{"formula": "BaAs2H8", "sg": "C2/m", "xc": "MN15", "calculated band gap [eV]": 3.24}
{"formula": "Ba2CN2Cl2", "sg": "C2/m, no. 12", "case": "lattice parameters set to Eu2CN2Cl2 values", "xc": "HLE17", "calculated smallest direct gap [eV]": 5.104}
{"formula": "YPd2Zn", "sg": "P63/mmc, no. 194", "xc": "GGA-PBEsol", "energy of formation [eV per atom]": -0.78}
{"formula": "FeNi3", "sg": "I4/mmm", "xc": "SevenNet-l3i5 (machine-learned potential)", "remark": "not the ground state", "volume [Å³ per atom]": 11.0, "experiment": "FeNi3 (Pm-3m): volume 11.14 Å³/atom (diffraction)"}